First-principles data

| crystal | symmetry | system | functional | remark | computed Eg (direct) [eV] | measured |
|---|---|---|---|---|---|---|
| rhombohedral KBiO2 (potassium bismuth oxide) | R-3m | - | PBE0@PBE | - | 3.522 | - |
| rhombohedral ZrSn3S8 (zirconium tin sulfide) | R-3m | +1.5% biaxial strain in the (0001) plane, other dimensions held | HSE06@PBE | - | 1.543 | - |
| MoO3 (molybdenum trioxide) | - | two-dimensional (2D) nanosheet | r2SCAN | doubtful | 3.110 | - |
| CuNbO3 | R-3c | -3% uniaxial strain along [11-20] | PBE | - | 0.410 | unstrained CuNbO3 (C2/m): smallest direct gap = 2.09 eV (powder, diffuse reflectance) |
| pyrochlore AgTaO3 | Fd-3m | +2.4% biaxial strain in the (110) plane | PBE | - | 1.401 | - |
| monoclinic Ge3Si3N8 | C2 | - | HSE03 | - | 4.361 | - |
| tetragonal Mg2GeSiN4 | I-4 | - | GW (G0W0 from PBE) | - | 4.877 | - |
| rhombohedral Cu6Hg3As4S12 | R3 | -3% uniaxial strain along [0001] | HSEsol | - | 1.281 | - |
| monoclinic SnGe2SiO8 | C2/m | +0.5% biaxial strain in the (001) plane | r2SCAN | - | 2.597 | - |
| trigonal Ti2Si3C5 | P3m1 | +0.5% uniaxial strain along [0001] | LDA | - | 1.118 | - |
| trigonal SiC (silicon carbide) | P3m1 | +2.25% shear strain between [0001] and [1-100] | PBEsol | - | 2.697 | unstrained SiC (3C, F-43m): smallest direct gap = 5.8 eV (X5v-X1c critical point transition, assigned with band calculation, reflectivity) |
| rhombohedral HfSnO4 (hafnium tin oxide) | R-3m | - | PBEsol | - | 2.787 | - |
| tetragonal PbTiO2S | P4mm | at 20 GPa | HSE06 | - | 0.820 | - |
| rhombohedral CsNbF6 (cesium hexafluoroniobate) | R-3 | - | GLLB-SC | - | 9.159 | - |
| tetragonal Mg2SnSiN4 | I-4 | at 8 GPa | PBE0@PBE | - | 4.655 | - |
| InScO3 | P63/mmc | - | PBEsol0 | - | 4.568 | - |
| tetragonal Ba2ZrTiO6 (barium zirconium titanium oxide) | P4mm | on the lattice of Pb2ZrTiO6 | PBE | - | 2.292 | - |
| tetragonal AlPO4 (aluminum phosphate) | I-4 | +2% biaxial strain in the (001) plane, other dimensions held | GW (G0W0 from PBE) | - | 8.924 | - |
| SiSn | P63mc | - | HSE06@PBE | - | 0.957 | - |
| orthorhombic Hg2Cd2SeSTe2 | Pmm2 | - | HSE06+D3(BJ) | - | 0.654 | - |
| kyanite (Al2SiO5) | P-1 | - | PBE0 | - | 8.050 | band gap = 9.4 eV (kyanite, 300 K, normal-incidence specular reflectance) |
| cubic BaSrTi2O6 (BST50) | Fm-3m | - | GLLB-SC | - | 3.744 | BaSrTi2O6 (alloy, Pm-3m): smallest direct gap = 3.96 eV (film, optical transmittance) |
| GaAlBN3 | P3m1 | - | HSEsol | - | 4.676 | - |
| tetragonal GaAl3P2Sb2 | P-4m2 | +3% biaxial strain in the (001) plane | PBE0 | - | 2.071 | - |